Calculations on Al3LiNaSbTe4 (Pm, No. 6) with hybrid DFT (HSE06) yield a theoretical smallest valence-to-conduction band separation at the same k-point of 1.95 eV and a theoretical fundamental gap including spin–orbit effects of 1.84 eV.
Calculations on CeTeBr (Pnma, No. 62) with hybrid DFT (HSE06) yield a theoretical smallest valence-to-conduction band separation at the same k-point of 2.85 eV.
With hybrid DFT (HSE06), we obtain for BeReON2H (Pm) a theoretical smallest valence-to-conduction band separation at the same k-point of 2.83 eV.
With hybrid DFT (HSE06), we obtain for GaBiO3 (Pcca, No. 54) a theoretical smallest valence-to-conduction band separation at the same k-point of 3.18 eV, a crystal density of 7.74 g/cm^3 and a decomposition energy (negative if stable) of 15 meV atom⁻¹.
With hybrid DFT (HSE06), we obtain for pyrochlore yttrium hafnate a theoretical smallest valence-to-conduction band separation at the same k-point of 4.80 eV, a crystal density of 7.53 g/cm^3 and a decomposition energy (negative if stable) of 38 meV atom⁻¹.
With hybrid DFT (HSE06), we obtain for ordered Sr0.5Ca0.5Se (R-3m, No. 166) a theoretical smallest valence-to-conduction band separation at the same k-point of 3.82 eV and a theoretical fundamental gap including spin–orbit effects of 2.85 eV.
Calculations on Ga3K3As4O12 (I-43d, No. 220) with hybrid DFT (HSE06) yield a theoretical smallest valence-to-conduction band separation at the same k-point of 5.45 eV.
Calculations on LiSrAs (P63/mmc) with hybrid DFT (HSE06) yield a theoretical smallest valence-to-conduction band separation at the same k-point of 1.94 eV and a theoretical fundamental gap including spin–orbit effects of 1.80 eV.
Measurements on V2O3 (C2/c) find a band gap of 0.6 eV (at an unstated temperature). Calculations on karelianite (divanadium trioxide) with hybrid DFT (HSE06) yield a theoretical smallest valence-to-conduction band separation at the same k-point of 1.76 eV.
With DFT (r2SCAN), we obtain for TaLi7O6 (R3, No. 146) a theoretical smallest valence-to-conduction band separation at the same k-point of 5.22 eV.
With hybrid DFT (HSE06), we obtain for cubic perovskite lead(II) titanate a theoretical smallest valence-to-conduction band separation at the same k-point of 2.73 eV and a theoretical fundamental gap including spin–orbit effects of 2.68 eV.
Calculations on GdTiB2O6 (P-1, No. 2) with r2SCAN+U yield a theoretical smallest valence-to-conduction band separation at the same k-point of 2.02 eV.
Measurements on BaO (NaCl type, Fm-3m) find a smallest direct gap of 3.98 eV (single crystal, 2 K, direct gap at X point). Measurements on BaO (rocksalt, Fm-3m) find a band gap of 4.0 eV. With hybrid DFT (HSE06), we obtain for BaO (baria) (P63/mmc, No. 194) a theoretical smallest valence-to-conduction band separation at the same k-point of 3.48 eV and a theoretical fundamental gap including spin–orbit effects of 3.45 eV.
With hybrid DFT (HSE06), we obtain for Ga2Si2O7 (P21/c) a theoretical smallest valence-to-conduction band separation at the same k-point of 5.86 eV and a theoretical fundamental gap including spin–orbit effects of 5.83 eV.
With hybrid DFT (HSE06), we obtain for ordered Sn0.25Ge0.75Te (R3m, No. 160) a theoretical smallest valence-to-conduction band separation at the same k-point of 0.22 eV.
Calculations on perovskite sodium magnesium hydride with hybrid DFT (HSE06) yield a theoretical smallest valence-to-conduction band separation at the same k-point of 4.53 eV.